Computed values

| Compound | Space group | System | measured | Functional | Remark | WF [eV] |
|---|---|---|---|---|---|---|
| tetragonal FeCo₂Ni | #123 | (110) surface, 3.5 Å film | - | vdW-DF-cx | - | 4.82 |
| cubic MnZn | #221 | (110) surface, 12.5 Å film | - | PBEsol | - | 4.76 |
| tetragonal RhNiAs | #129 | (100) surface, 8.9 Å film | - | PBE | - | 4.85 |
| hexagonal ScRuGe | #189 | (101̄0) surface, 11.9 Å film | - | r2SCAN | - | 3.98 |
| rhombohedral Cd₂AsBr | #160 | 2D sheet, 2 layers | - | LAK | doubtful | 4.55 |
| ordered W₀.₅Mo₀.₅Te₂ | - | 2D sheet | - | HSEsol | doubtful: this k-mesh is coarse for a metal | 4.66 |
| rhombohedral AlCu | #166 | (101̄0) surface, 4.0 Å film | - | PBEsol | - | 4.52 |
| hcp zirconium | - | (101̄0) surface, 11.0 Å film | Zr (P63/mmc): work function 4.05 eV (photoelectric measurement) | LDA | - | 4.21 |
| tetragonal LaFeGe₃ | #107 | (100) surface, 8.6 Å film | - | PBEsol | - | 3.96 |
| orthorhombic NiCu₂ | #71 | (010) surface, 7.0 Å film | - | vdW-DF-cx | - | 4.58 |
| HfPtSe3Te | - | P substituting for Te (next to 1 Hf and 2 Pt) in a sheet, 25% P | - | r2SCAN | doubtful | 5.29 |
| rhombohedral AgBiAsCl | #160 | 2D sheet, 2 layers | - | r2SCAN+D3(BJ) | doubtful | 3.61 |
| trigonal Li₂F | #164 | (112̄0) surface, 7.2 Å film | - | RPBE | - | 2.66 |
| hexagonal niobium disilicide | - | (0001) surface, 4.4 Å film | NbSi2 (P6222): work function 4.2 eV | r2SCAN | - | 4.35 |
| Nb2C | - | (100) film, about 11 Å thick, with Zr for the outermost Nb | - | PBEsol | - | 3.30 |
| B1 lutetium monosulfide | - | (001) surface, 8.0 Å film | - | PBEsol | - | 2.54 |